Q: What does r2SCAN meta-GGA give for MgCN2 in R-3m (ε_[0001] = +2%, uniaxial) (remark: without LO-TO splitting)?
A: The highest Γ-point phonon frequency is 2157 cm⁻¹.

Task: estimate the GGA-PBEsol result for NaAgHgGeSSe3 in P1 (remark: without LO-TO splitting).
Answer: highest Γ-point phonon frequency 357 cm⁻¹

Task: estimate the PET-OMat-S (machine-learned potential) result for MnFe2Al in Fm-3m (remark: not the ground state; without LO-TO splitting).
Answer: highest Γ-point phonon frequency 369 cm⁻¹

Task: estimate the GGA-PBEsol result for HgBe4S5 in I-4m2 (uniaxial [110] strain of -3%, laterally clamped) (remark: without LO-TO splitting).
Answer: highest Γ-point phonon frequency 656 cm⁻¹

Task: estimate the PET-OMat-S (machine-learned potential) result for AgInSn in Ima2 (remark: without LO-TO splitting).
Answer: highest Γ-point phonon frequency 148 cm⁻¹

Q: What does r2SCAN meta-GGA give for HfO2 in P42/nmc (+2% uniaxial strain along [110]) (remark: without LO-TO splitting)?
A: The highest Γ-point phonon frequency is 661 cm⁻¹.
Measurements on unstrained HfO2 (monoclinic, P21/c) find a highest zone-centre phonon of 774 cm⁻¹ (highest Raman-active mode, Raman spectroscopy).

Task: estimate the GGA-PBEsol result for Cd5HgS6 in P3m1 (remark: without LO-TO splitting).
Answer: highest Γ-point phonon frequency 294 cm⁻¹

Q: What does r2SCAN meta-GGA give for V2B3 in Cmcm (+1% biaxial strain in the (001) plane) (remark: without LO-TO splitting)?
A: The highest Γ-point phonon frequency is 926 cm⁻¹.

Q: What does PET-OMat-S (machine-learned potential) give for LaGaSe2 in Pmn21 (remark: without LO-TO splitting)?
A: The highest Γ-point phonon frequency is 214 cm⁻¹.

Q: What does r2SCAN meta-GGA give for ZrZnGa2 in P4/mmm (remark: without LO-TO splitting)?
A: The highest Γ-point phonon frequency is 242 cm⁻¹.

Task: estimate the PET-MAD-S 1.6 (machine-learned potential) result for ScTaAl4 in F-43m (remark: without LO-TO splitting).
Answer: highest Γ-point phonon frequency 540 cm⁻¹

Q: What does r2SCAN meta-GGA give for ordered Mg0.875Hg0.125O in Cmmm (remark: without LO-TO splitting)?
A: The highest Γ-point phonon frequency is 651 cm⁻¹.

Q: What does HSE06 hybrid DFT give for YNbO4 in P2/c (remark: without LO-TO splitting)?
A: The highest Γ-point phonon frequency is 825 cm⁻¹.
When YNbO4 (M fergusonite (monoclinic), C2/c) is measured, the highest zone-centre phonon is 832 cm⁻¹ (Raman-active modes only, Raman spectroscopy).

Task: estimate the HSE06 hybrid DFT result for Ba3NiO4 in R-3c (ε_[11-20] = -2.4%, uniaxial) (remark: without LO-TO splitting).
Answer: highest Γ-point phonon frequency 614 cm⁻¹

Task: estimate the GGA-PBEsol result for RbVBr6 in C2/m (lattice fixed to that of CsVBr6) (remark: without LO-TO splitting).
Answer: highest Γ-point phonon frequency 213 cm⁻¹

Q: What does MACE-MPA-0 (machine-learned potential) give for ordered BaZr0.5Ti0.5S3 in Fm-3m (remark: without LO-TO splitting)?
A: The highest Γ-point phonon frequency is 416 cm⁻¹.

Q: What does DFT-LDA give for GeSe in R-3m ([1-100], [11-20] shear strain component = +2.4%) (remark: without LO-TO splitting)?
A: The highest Γ-point phonon frequency is 256 cm⁻¹.
Measurements on unstrained GeSe (gamma, hexagonal layered, P63mc) find a highest zone-centre phonon of 269 cm⁻¹ (Raman spectroscopy).

Q: What does GGA-PBEsol give for IrPdZnGa in F-43m (remark: without LO-TO splitting)?
A: The highest Γ-point phonon frequency is 201 cm⁻¹.

Q: What does r2SCAN meta-GGA give for ordered In0.5Ga0.5P0.5As0.5 in P3m1 (remark: without LO-TO splitting)?
A: The highest Γ-point phonon frequency is 342 cm⁻¹.

Task: estimate the N12 result for pyrite-type SiN2 (uniaxial [111] strain of +2%, laterally clamped) (remark: without LO-TO splitting).
Answer: highest Γ-point phonon frequency 1010 cm⁻¹

Task: estimate the r2SCAN meta-GGA result for NbSiBi in P4/nmm (remark: without LO-TO splitting).
Answer: highest Γ-point phonon frequency 365 cm⁻¹

Q: What does PET-OMat-S (machine-learned potential) give for Sc3CoIn2 in P4/mmm ((110) in-plane biaxial strain of +1.2%) (remark: without LO-TO splitting)?
A: The highest Γ-point phonon frequency is 264 cm⁻¹.

Task: estimate the HSE06 hybrid DFT result for TiTaCo2Si2 in Amm2 ((010) in-plane biaxial strain of -3.6%) (remark: without LO-TO splitting).
Answer: highest Γ-point phonon frequency 455 cm⁻¹

Task: estimate the BLYP result for AlNbO4 in F-43m (remark: without LO-TO splitting).
Answer: highest Γ-point phonon frequency 996 cm⁻¹

Task: estimate the r2SCAN meta-GGA result for Zr8Co2NiPt in P422 (remark: without LO-TO splitting).
Answer: highest Γ-point phonon frequency 208 cm⁻¹

Q: What does r2SCAN meta-GGA give for CuBiZrS4 in Imma (under 1 GPa pressure) (remark: without LO-TO splitting)?
A: The highest Γ-point phonon frequency is 344 cm⁻¹.

Task: estimate the GGA-PBEsol result for ordered Cd0.25Hg0.75S0.75Te0.25 in Pmn21 (remark: without LO-TO splitting).
Answer: highest Γ-point phonon frequency 275 cm⁻¹

Q: What does GGA-PBEsol give for BSi2As in I-42d (under 3 GPa pressure) (remark: without LO-TO splitting)?
A: The highest Γ-point phonon frequency is 768 cm⁻¹.

Task: estimate the r2SCAN meta-GGA result for BaLa2ZnS5 in I4/mcm (remark: without LO-TO splitting).
Answer: highest Γ-point phonon frequency 372 cm⁻¹

Task: estimate the r2SCAN meta-GGA result for Lu2TeH4 in R-3m (remark: without LO-TO splitting).
Answer: highest Γ-point phonon frequency 1210 cm⁻¹

Q: What does HSE06 hybrid DFT give for RePt2 in Cmcm (remark: without LO-TO splitting)?
A: The highest Γ-point phonon frequency is 195 cm⁻¹.

Q: What does MACE-MPA-0 (machine-learned potential) give for TiCo3B in Pm-3m (remark: without LO-TO splitting)?
A: The highest Γ-point phonon frequency is 706 cm⁻¹.